{"formula": "tetragonal PbTiO3", "case": "+4.5% biaxial strain in the (110) plane", "xc": "r2SCANh", "V/N [Å³/atom]": 14.0, "expt.": "unstrained PbTiO3 (P4mm): volume 12.67 Å³/atom (158 K, diffraction)"}
{"formula": "tetragonal Al2PAs", "sg": "No. 115", "case": "at 4 GPa", "xc": "AM05", "V/N [Å³/atom]": 20.6}
{"formula": "tetragonal MgHgTe2", "sg": "No. 115", "case": "+1% biaxial strain in the (001) plane", "xc": "vdW-DF3-opt1", "V/N [Å³/atom]": 34.5}
{"formula": "trigonal In3AlN3As", "sg": "No. 156", "xc": "HSE", "V/N [Å³/atom]": 17.0}
{"formula": "Ni5AlAs", "sg": "P4/mmm", "xc": "BEEF-vdW", "V/N [Å³/atom]": 12.4}
{"formula": "W8NbMo", "sg": "P-1", "xc": "PET-OMat-S (machine-learned potential)", "V/N [Å³/atom]": 16.3}
{"formula": "cubic In3BN4", "sg": "No. 215", "case": "at 9 GPa", "xc": "HSE", "V/N [Å³/atom]": 11.8}
{"formula": "Si3Sb4", "sg": "Fd-3m", "xc": "LDA", "V/N [Å³/atom]": 25.2}